| crystal | space group | case | functional | volume [Å³/atom] | measured |
|---|---|---|---|---|---|
| Li2CuSi | F-43m, #216 | - | DFT-PBE | 12.4 | - |
| AgAuP2O6 | Cm | - | DFT-PBE | 27.7 | - |
| KLi2Br3 | P-4m2 | - | r2SCAN+rVV10 | 26.4 | - |
| Gd9C2O6Cl2 | R-3m, #166 | - | DFT-PBE | 17.6 | - |
| Pb3FeAs8O24 | P2/m | - | r2SCAN+U | 12.1 | - |
| Ag2GeTe2 | P-3m1, #164 | - | DFT-PBE | 25.8 | - |
| PbI2 | Cmce, #64 | - | DFT-PBE | 50.5 | PbI2 (R-3m): volume 41.84 Å³/atom (diffraction) |
| CrF2 | P21/c, #14 | - | DFT-HSE06 | 13.4 | volume 12.96 Å³/atom (diffraction) |
| CaNiF5 | C2/c | - | r2SCAN+U | 13.6 | - |
| TlBaAlF6 | P4/nmm, #129 | - | DFT-r2SCAN | 15.8 | - |
| ordered B2Se2.5S0.5 | P21/m, #11 | - | r2SCAN+rVV10 | 23.8 | - |
| LaZrF7 | Pmmn, #59 | - | r2SCAN+rVV10 | 14.1 | - |
| YGaSi | I-4m2 | - | DFT-r2SCAN | 19.7 | - |
| FeVO4·H2O | P-1, #2 | - | r2SCAN+U | 10.6 | volume 10.54 Å³/atom (diffraction) |
| TaCBr | R-3m, #166 | nonmagnetic calculation | r2SCAN+rVV10 | 17.9 | - |
| Ti2NiP2 | Pmn21, #31 | - | DFT-r2SCAN | 14.1 | - |
| BaSrTiO4 | C2/m, #12 | - | DFT-r2SCAN | 16.5 | - |
| Li2HfVO4 | P-1 | - | DFT-r2SCAN | 9.6 | - |
| GdAlF6 | R-3, #148 | - | DFT-r2SCAN | 14.8 | - |
| B2O3 | P-62m, #189 | - | DFT-PBE | 28.4 | B2O3 (P3121): volume 9.05 Å³/atom (diffraction) |
| Zr5Ge3Si | P63/mcm, #193 | - | DFT-r2SCAN | 18.9 | - |
| Rb2RhH5 | P42nm, #102 | - | DFT-r2SCAN | 20.2 | - |
| CdO | Fm-3m, #225 | - | DFT-r2SCAN | 13.0 | volume 12.94 Å³/atom (diffraction) |
| CaMgSc2O5 | Cmcm, #63 | - | DFT-PBE | 11.6 | - |
| MoMn2B2C | Cmmm | - | DFT-PBE | 9.0 | - |
| MgAl2Se4 | R-3m | - | HSEsol | 24.0 | - |
| CaIn2S4 | P3m1, #156 | - | DFT-r2SCAN | 25.3 | CaIn2S4 (Fd-3m): volume 22.33 Å³/atom (diffraction) |
| tetragonal InTe | I4/mcm | - | DFT-r2SCAN | 33.3 | InTe (Fm-3m): volume 29.22 Å³/atom (diffraction) |
| Nb4VGeB2 | I4/mcm, #140 | - | DFT-r2SCAN | 13.8 | - |
| Na3Ni3MnO8 | C2/m, #12 | - | r2SCAN+U | 10.4 | - |
| HfTaSe | P4/nmm, #129 | - | DFT-r2SCAN | 20.6 | - |
| Mo2SiO4 | Fddd, #70 | - | r2SCAN+U | 12.3 | - |